cubic zinc nitride in Ia3̄, cubic by r2SCAN → magnetic moment per atom 0.00 μB/atom
orthorhombic Sb₂Te₂S in Pnma, orthorhombic by r2SCAN+rVV10 → average volume per atom 30.0 Å³ per atom
triclinic HgZrS₂ in P1̄, triclinic by vdW-DF3-opt2 → average volume per atom 25.0 Å³ per atom
MgZnTe2 in Pmn21 by r2SCAN+rVV10 → heat of formation -0.77 eV per atom
monoclinic PdAu₈Sc₇S₁₆ in C2/m, monoclinic by r2SCANh → magnetic moment per atom 0.00 μB/atom
rhombohedral Bi₃ScS₆ in R3̄, rhombohedral by HSE06+D3 → computed VBM–CBM gap 2.32 eV
m-gallium telluride, start: r²SCAN by G0W0 from r2SCAN → minimum direct G0W0 band gap (r2SCAN starting point) 1.95 eV, Eg,dir − Eg (G0W0 on r2SCAN) 0.02 eV; vs experiment: band gap = 1.65 eV (room-temperature photoluminescence peak)
rhombohedral ordered Hf₀.₅Zr₀.₅N in R3̄m, rhombohedral, compare: structure by PBEsol → volume V from the PBE functional revised for solids (PBEsol) 11.60 Å³ per atom, energy of formation ΔEf (GGA-PBEsol) -1.913 eV per atom
NbMo15 in Pm-3m, no spin by r2SCAN → theoretical density 10.09 g/cc, cohesive energy per atom 5.71 eV per atom, electronic density of states at the Fermi level N(EF) 0.44 per eV per atom
monoclinic niobium ditelluride(001) in P2₁/m, monoclinic by r2SCAN+rVV10 → work function 5.17 eV
Ti3W2O12 in Pbcn by DD-r2SCANH with spin-orbit coupling → bandgap difference (lowest direct − fundamental, DD-r2SCANH) 0.11 eV
CsGdZnTe3 in Cmcm by r2SCAN → largest site-resolved magnetic moment 7.02 Bohr magnetons, magnetisation μ0M 0.00 T, energy of the lowest non-ferromagnetic order relative to the ferromagnetic state -2.1 meV per magnetic atom
orthorhombic Mg₆PtAg₅ in Cmmm, orthorhombic by r2SCAN → shear modulus 32 GPa, elastic modulus 85 GPa
hexagonal Zn₂Mo₃O₈ in P6₃mc, hexagonal by r2SCAN+U → theoretical density 6.35 g/cc, formation energy with respect to competing phases 94 meV atom⁻¹
monoclinic La₂₄Ti₁₁SnO₆₀ in Pm, monoclinic by r2SCAN → magnetic moment per atom 0.00 μB/atom
orthorhombic K₂AsP₂ in Fmmm, orthorhombic by HSE06 → computed direct band gap 1.12 eV
orthorhombic TaNbW in Fmm2, orthorhombic by PBEsol → average volume per atom 16.8 Å³ per atom
tetragonal Ba₂Zn in I4/mmm, tetragonal by optB86b-vdW → heat of formation -0.17 eV per atom
rhombohedral GdPt₅Sb in R3̄, rhombohedral by r2SCAN → computed VBM–CBM gap 0.00 eV
monoclinic Bi₂AsS₂ in C2/m, monoclinic by HSE06 → computed direct band gap 0.68 eV
monoclinic Nb₁₈Si₆C₅P in C2/m, monoclinic, no spin by r2SCAN → average volume per atom 14.8 Å³ per atom
V5Ge in P42/mmc by r2SCAN → heat of formation -0.27 eV per atom
rhombohedral Bi₂Se₂S in R3̄m, rhombohedral by vdW-DF3-opt2 → heat of formation -0.40 eV per atom
orthorhombic Sr₂Pt₄In₃ in Cmce, orthorhombic by PBEsol → shear modulus 32 GPa, elastic modulus 87 GPa